Formula & Space group & System & Functional & Remark & ω_max(Γ) [cm⁻¹] & lab value \\
\hline
rocksalt GaAs & - & - & PBE+D3(BJ) & without LO-TO splitting & 130 & GaAs (F-43m): highest zone-centre phonon = 269.1 cm⁻¹ (polycrystal, 295 K, micro-Raman) \\
FeAl & Pm-3m & +2.4% biaxial strain in the (001) plane & PBE & without LO-TO splitting & 335 & - \\
Pd2SeTe & P-6m2 & - & PET-MAD-S 1.6 (machine-learned potential) & without LO-TO splitting & 165 & - \\
c-BP & - & biaxially strained by -4.5% in the (111) plane, cell otherwise fixed & PBEsol & without LO-TO splitting & 897 & unstrained BP (zinc blende, F-43m): highest zone-centre phonon = 794 cm⁻¹ (300 K, Raman scattering) \\